BiNb2TaO10 (space group Amm2)
functional: LDA
calculated ε(lowest unoccupied) − ε(highest occupied): 0.967 eV

GaRbF4, slab cut parallel to the (100) plane, ≈7-Å-thick layer with the outermost F substituted by Cl, indices in the ordered crystal's lattice basis
functional: HSE06@PBE
valence band maximum below the vacuum level: 9.22 eV

SnGeBi4Se8, free-standing 2D crystal
functional: r²SCAN
remark: doubtful
electron affinity χ: 5.63 eV

GaInNSb (space group R3m), (11-20) face, 3.9 Å thick film
functional: PW91
valence band maximum below the vacuum level: 4.95 eV

TiGeSi (space group C2/c), (010) face, 12.5 Å thick film
functional: GGA-PBE
work function: 4.51 eV

NbScSi2 (space group Pmn21), (010) face, 13.9 Å thick film
functional: GGA-PBE
electron affinity χ: 2.17 eV

HfNb2TaC3 (space group R3m), (11-20) face, 6.3 Å thick film
functional: GGA-PBE
⟨dNN⟩: 2.118 Å
film thickness (nucleus to nucleus): 5.078 Å
closest atom–atom distance: 2.059 Å

wurtzite zinc monoselenide (space group P63mc), (10-10) face, 10.3 Å thick film
functional: HSE06@PBE
valence band maximum below the vacuum level: 6.31 eV
lab value: ZnSe (F-43m): ionisation energy = 6.82 eV (vacuum-cleaved surface)

Sn2Ti2S4Te3Se, free-standing 2D crystal
functional: r²SCAN+D3(BJ)-ATM
average DOS within approximately ±0.4 eV of the Fermi level: 0.332 states/eV per atom
mixing energy relative to isostructural TiSnS2Se2 and TiSnS2Te2 sheets: 2.497 meV/atom

LiSbTe2 (space group P-3m1), (10-10) surface, 14.8 Å film
functional: PET-OMAD-S (machine-learned potential)
E_surf: 0.25 J/m²

Al2In3NAs4 (space group Cm), substitutional Pb on the Al site (site 2 of 2), 1 out of 6
functional: GGA-PBEsol
calculated ε(lowest unoccupied) − ε(highest occupied): 0.000 eV

GeSe2, neutral Se vacancy in a sheet, 36-atom cell
functional: GGA-PBE
thickness d from the bottommost to the topmost atom: 3.171 Å
average nearest-neighbor outward relaxation at the defect site: 0.310 Å
largest host-atom relaxation distance: 0.311 Å

NbZrC2 (space group R-3m)
functional: PET-MAD-S 1.6 (machine-learned potential)
heat of formation: -0.89 eV/atom

Bi2Sb2S3Te3 (space group Cm), free-standing 2D crystal, 2 layers thick
functional: HSE06@PBE
calculated band gap: 0.79 eV

C40 vanadium disilicide, (0001) face, 12.6 Å thick film
functional: LDA
calculated band gap: 0.00 eV
lab value: bulk VSi2 (P6222): band gap = 0 eV (a metal, no gap)

Ti3TaSi3Ge (space group Pmm2), neutral Ta-on-Ge antisite, cell size N_atoms = 32
functional: r²SCAN
average nearest-neighbor outward relaxation at the defect site: -0.026 Å
largest host-atom relaxation distance: 0.215 Å

GaAlIn2N4 (space group Pm), neutral interstitial In, 32-atom cell, chemical potentials of the pure elements
functional: GGA-PBE
remark: doubtful: it includes the strain energy of another functional's geometry
formation energy: 9.22 eV

FeB (space group Pnma)
functional: GGA-PBE
magnetic moment: 0.57 Bohr magnetons per atom
lab value: saturation moment per atom = 0.56 μB (FeB type, bulk magnetic measurements)

IrO2 (space group P42/mnm), neutral O vacancy, 24-atom cell
functional: r²SCAN
average DOS within approximately ±0.4 eV of the Fermi level: 0.467 states/eV per atom

Si4GeC3 (space group P-43m), substitutional Al on the Si site, 1 out of 16
functional: GGA-PBE
average DOS within approximately ±0.4 eV of the Fermi level: 0.189 states/eV per atom

β-quartz germanium oxide
functional: r²SCAN
remark: doubtful
calculated band gap: 3.92 eV
lab value: GeO2 (rutile, P42/mnm): band gap = 4.68 eV

TiZr2N3 (space group P2/m), substitutional Hf on the Zr site (site 3 of 3), 1 out of 8
functional: PET-OMat-S (machine-learned potential)
substitution energy: -0.02 eV

BaPb3 (space group R-3m), (0001) surface, 14.3 Å film
functional: GGA-PBE
calculated band gap: 0.00 eV
lab value: bulk BaPb3 (R-3m): band gap = 0 eV (a metal, no gap)

Ni3CoSi4 (space group R3), substitutional Zn on the Co site, 1 out of 4
functional: GGA-PBEsol
unit-cell edge length a: 6.328 Å
unit cell dimension c: 7.761 Å
mean distance between the dopant and its 7 nearest neighbours: 2.516 Å
change in average atomic volume: 2.560 %

SnGe4SeTe4 (space group R3m), (11-20) face, 8.4 Å thick film
functional: HSE
calculated smallest direct gap: 1.117 eV

Zn2CdSe3 (space group P63mc)
functional: MACE-MPA-0+D3(BJ) (machine-learned potential)
heat of formation: -0.63 eV/atom

alpha-bismuth iron oxide, neutral Bi-on-Fe antisite, cell size N_atoms = 30
functional: GGA-PBE
average nearest-neighbor outward relaxation at the defect site: 0.243 Å
largest host-atom relaxation distance: 0.297 Å

α-SnO (space group P4/nmm)
functional: r²SCAN+rVV10
V/N: 17.1 A^3/atom
lab value: volume = 17.48 Å³/atom (diffraction)

tantalum(V) oxide (Ta2O5) (space group Cmmm), substitutional Zr on the Ta site, 1 out of 8
functional: RPBE
remark: doubtful: it includes the strain energy of another functional's geometry
substitution energy: 0.48 eV

gallium monoarsenide (GaAs), slab cut parallel to the (10-10) plane, roughly 10 Å in thickness, outermost As sites occupied by Sb
functional: LDA
valence band maximum below the vacuum level: 4.30 eV

BaSrCl4 (space group P4/mmm), (101) surface, 16.3 Å film
functional: GGA-PBE
electron affinity χ: 1.89 eV

AlInO3 (space group R32), substitutional Pb on the In site, 1 out of 8
functional: GGA-PBEsol
total spin moment per cell: 0.924 Bohr magnetons
maximum local spin moment: 0.219 Bohr magnetons